Computed values

Task: estimate the PBE result for BaLuCuSe$_{3}$ [Cmcm].
Answer: lightest principal electron mass 0.318 m_0, maximum directional electron effective mass 0.925 m_0, m*$_{DOS}$,e 0.64 m_0, energy separation to the next conduction band at the CBM 0.81 eV, lowest hole effective mass in any crystal direction 0.368 m_0 and maximum eigenvalue of the hole effective-mass tensor 1.494 m_0

As measured, Sr2NiWO6 (I4/m) has a volume of 12.22 Å³/atom (diffraction).
Q: What does r2SCAN give for Sr2NiWO6 [I4/m]?
A: The volume is 12.2 Å3/atom.